(C2H6OS)(CH2Cl2) (P-1): theory against experiment

Volume. Calculations give 11.4 Å³/atom with r2SCAN+rVV10. Experiment gives 12.30 Å³/atom (167 K, diffraction).